Simulation summary

According to r2SCAN, BaLa₂PdO₅ (P4/mbm, #127) has an atomic volume of 15.7 Å³/atom.

At the r2SCAN+rVV10 level, LuSeF (Cmcm) shows a calculated VBM–CBM gap of 2.80 eV.

At the HSE06 level, ZnBeTe₂ (P4̄m2, #115) shows a calculated minimum direct energy gap of 2.79 eV.

According to r2SCAN, Pd₂PtSn₃ (Cmcm, #63) has a ρ_calc of 10.49 g/cm^3, an energy relative to the most stable decomposition products of 10 meV/atom, a cohesive energy of 4.47 eV atom⁻¹ and a density of states at the Fermi level of 0.40 per eV per atom.

At the G₀W₀@r2SCAN level, δ-lithium aluminium oxide shows an Eg,dir − Eg (G0W0 on r2SCAN) of 0.23 eV.

At the r2SCAN level, Nb₅Ge₂B (I4/mcm, #140) shows a formation enthalpy of -0.54 eV atom⁻¹.

At the r2SCAN+rVV10 level, rock-salt BaSe (Fm-3m) shows a formation enthalpy of -2.40 eV atom⁻¹. When BaSe (Fm-3m) is measured, the formation enthalpy is -89 kcal/mol (298.15 K).

At the r2SCAN level, KLuTiO₄ (Pnma, #62) shows a magnetic moment of 0.00 μB/atom.

At the VASP (PBEsol) level, sodium-doped Cu₂O with a dopant concentration of 10^15 cm⁻³, annealed at 500 °C after growth at 500 °C, an anion share of 1 and a hydrogen partial pressure of 10^0 bar (remark: hydrogen from H2 or its compound with the anion, whichever gives it the lower chemical potential) shows an acceptor level above the valence band maximum of 0.145 eV and a base-10 logarithm of the compensating charge per cubic centimeter of 13.43.

At the r2SCAN level, MnNi₅ (P2/m, #10) shows an atomic volume of 11.1 Å³/atom.

According to r2SCAN, YTaC2 (R-3m) has a formation enthalpy of -0.63 eV atom⁻¹.

At the r2SCAN level, MgNi₂ (P6₃/mmc, #194) shows a maximum magnetic moment on an individual atom of 0.52 μB, a magnetic polarization J of 0.22 T, an absolute value of the spin polarization at EF of 57 % and an E(lowest non-FM order) − E(FM) of 2 meV per magnetic atom.

At the VASP (PBE, half hole) level, the H₂P-Si-NH-Si-OCH₃ dimer configuration (strain ε = +1.5%) shows a N 1s BE shift of -1.07 eV.

At the DFT code (PBEsol) level, InP: InP with 1 P, 1 Si, 1 Zn and 1 H added, and 2 In removed, structure b69a34 shows a net change in energy since the start of -0.24 eV.

At the DFT code (r2SCAN) level, MoS₂–WS₂ alloy (30% WS₂) doped with Ta to 10^20.7 cm⁻³, grown at 800 °C, anion share 0.75 and a hydrogen partial pressure of 10^−4 bar, with a post-growth anneal at 675 °C (remark: hydrogen from H2 or its compound with the anion, whichever gives it the lower chemical potential) shows a decimal logarithm of the hole number density per cubic centimetre of 20.70, a log10 dopant solubility [cm^-3] of 20.66 and a supersaturation (μ − μ_sat) of 0.0272 eV.

At the HSE06, with the vacuum from r2SCAN+rVV10 level, the (001) surface plane of tin(IV) dichloride difluoride (I4/mmm, #139) (against: InP) shows an ionization potential from the HSE06 hybrid functional of 9.12 eV and an electron affinity (EA) from the HSE06 hybrid functional of 5.15 eV.

At the PBE level, the (112) surface plane of La₅Si₃ (I4/mcm, #140) shows an electron work function of 2.53 eV.

At the r2SCAN+rVV10 level, NaLuSnO4 (Pnma) shows a magnetic moment of 0.00 μB/atom.

At the r2SCAN level, ScSbO₄ (P2/c, #13) shows a magnetic moment of 0.00 μB/atom.

At the r2SCAN+rVV10 level, Tl3AsS3 (R3m) shows a magnetic moment of 0.00 μB/atom.

At the r2SCAN level, the (111) surface plane of Os₂TiSi (Fm3̄m, #225) shows a surface energy per unit area of 3.31 J/m².

According to r2SCAN+rVV10, NaBa2IO6 (Fm-3m) has a formation enthalpy of -2.08 eV atom⁻¹.

At the r2SCAN level, PrZr₂F₁₁ (Ibam, #72) shows a ρ_calc of 4.08 g/cm^3 and an energy relative to the most stable decomposition products of 10 meV/atom.

According to r2SCAN+rVV10, the (001) surface plane of CsLiO (P4/nmm, #129) has a depth of the valence band maximum below the vacuum level in semilocal DFT of 1.58 eV and an electron affinity (semilocal DFT) of -1.58 eV.

According to our DFT code (PBEsol), MoS2: monolayer MoS2 with 3 O and 1 Si added, structure 7c0b4d has a net change in energy since the start of 0.59 eV.

According to r2SCAN+rVV10, titanium(IV) oxybromide (C2/m, #12) has a magnetic moment of 0.00 μB/atom.

At the r2SCAN+rVV10 level, Ba2Pt2ZnI2 (I4/mmm) shows an atomic volume of 30.9 Å³/atom.

At the r2SCAN+rVV10 level, NaLuTiO₄ (P4̄2₁m, #113) shows a ρ_calc of 6.06 g/cm^3, an energy relative to the most stable decomposition products of 15 meV/atom and a cohesive energy of 6.44 eV atom⁻¹.

At the PBE level, neptunium diboride (P6/mmm, #191) shows an atomic volume of 10.9 Å³/atom. In the lab, it shows a volume of 11.49 Å³/atom (diffraction).

According to our DFT code (LDA), mixed F/CN-terminated Si(111) (F:CN = 2:1) (remark: counted from the hydrogen-terminated face) has a surface stress change of -0.311 N/m.

According to r2SCAN+rVV10, the (011) surface plane of thallic chloride (Pnnm, #58) has an IP from the functional used for the slab of 8.23 eV and an electron affinity calculated with the slab's functional of 6.52 eV.

According to r2SCAN, LaCu2 (P6/mmm) has a magnetic moment of 0.00 μB/atom.